Computed values

- MnP-type IrSi, (001) face, film 12.6 angstroms in thickness: WC (remark: doubtful: it includes the strain energy of another functional's geometry) surface energy σ 2.45 J/m²
- Cr2TaNbSe8 (Pm): MS2 N(E) within ~0.4 eV of E$_F$ 0.277 states/eV per atom, degree of spin polarisation around E$_F$ 2.96 %, largest local magnetic moment (spin contribution) 2.571 Bohr magnetons
- layered LiMoO$_2$ (R$\bar{3}$m, #166), (11$\bar{2}$0) face, film 4.1 angstroms in thickness: PBEsol work function 3.05 eV
- Hf2SrBaO6 (Cmmm, orthorhombic), neutral Hf-site vacancy (VHf), 30-atom cell, chemical potentials of the pure elements: BLYP (remark: doubtful: it includes the strain energy of another functional's geometry) formation energy E$_f$ 16.45 eV
- Cd$_2$ZnSSe$_2$ (Cm, #8), (010) face, film 4.2 angstroms in thickness: HSE06@PBE electron affinity (EA) 3.53 eV
- L12 TiZn$_3$, (111) face, film 8.9 angstroms in thickness: WC N(E) within ~0.2 eV of E$_F$ 0.847 states/eV per atom
- H$_2$P$_2$ZrO$_6$ (P$\bar{3}$m1, #164): PET-MAD-S 1.6+D3(BJ) (machine-learned potential) volume per atom 12.8 A^3/atom; vs expt.: volume = 12.89 Å³/atom (diffraction)
- CdZn$_5$S$_4$TeSe (Cm, #8): GLLB-SC hole effective mass m$_h$* harmonically averaged over directions 0.509 mₑ
- Ag (Fm-3m): PBEsol N(E) within ~0.4 eV of E$_F$ 0.277 states/eV per atom
- Heusler Co2MnGa (Fm-3m), neutral Co-on-Ga antisite, 32-atom cell: PBEsol N(E) within ~0.4 eV of E$_F$ 0.757 states/eV per atom, degree of spin polarisation around E$_F$ 27.07 %, net spin magnetization integrated over the cell 37.97 Bohr magnetons, largest local magnetic moment (spin contribution) 2.657 Bohr magnetons
- In$_2$AlPAs$_2$ (Cm, #8): PET-MAD-S 1.6 (machine-learned potential) formation enthalpy -0.46 eV atom⁻¹
- 3C-SiC (F$\bar{4}$3m, #216), (110) face, 9.2-Å-thick slab passivated with hydrogen: HSE06@PBE theoretical minimum direct energy gap 2.973 eV; vs expt.: bulk SiC (3C, F-43m): smallest direct gap = 6.0 eV (298 K)
- In2Al3GaN6 (Cm): PBEsol+D3(BJ) volume per atom 12.1 A^3/atom
- tetragonal ZrAl$_3$: PBEsol formation enthalpy -0.51 eV atom⁻¹; vs expt.: formation enthalpy = -206 kJ/mol (at 298 K, by solution calorimetry)
- AgCrTe2 (P-3m1), (11-20) surface, 6.3 Å film: PET-OMat-S (machine-learned potential) surface energy σ 0.46 J/m²
- WSeTe, neutral W vacancy (VW) in a sheet, 36-atom supercell, referenced to the pure elements: PBEsol (remark: doubtful) formation energy E$_f$ 4.43 eV
- TaNb$_3$AsP$_3$ (Cm, #8): PET-MAD-S 1.6 (machine-learned potential) formation enthalpy -1.00 eV atom⁻¹
- Al2PAs (R3m), Pb substituting for Al (next to 1 As and 3 P), under -1.2% of biaxial strain in the (0001) plane ({111} on the underlying cubic axes), 1 in 14: HSEsol (remark: doubtful) net spin magnetization integrated over the cell 0.000 Bohr magnetons, largest local magnetic moment (spin contribution) 0.000 Bohr magnetons
- SrCa$_2$F$_6$, thin (110)-oriented layer, ~10 Å thick ({111} of the parent cubic lattice), outermost F replaced by Cl: PBE theoretical energy gap 5.48 eV
- KNO3 phase IV (Pnma), (010) surface, 10.6 Å film: r2SCAN+rVV10 electron affinity (EA) 3.54 eV
- tetragonal Sr$_2$MgWO$_6$, (100) face, film 5.6 angstroms in thickness: PBE electron affinity (EA) 2.07 eV
- Ge$_5$Si$_3$ (P3m1, #156), neutral Ge vacancy (VGe) (site 3 of 5), 32-site supercell, μ_Ge at the Ge-rich limit: PBEsol formation energy E$_f$ 2.24 eV
- α-LiAlO2 (R-3m): PBEsol volume per atom 8.1 A^3/atom; vs expt.: LiAlO2 (P41212): volume = 10.52 Å³/atom (diffraction)
- CsCl, (110) film, about 8 Å thick: r2SCAN ionization energy 5.68 eV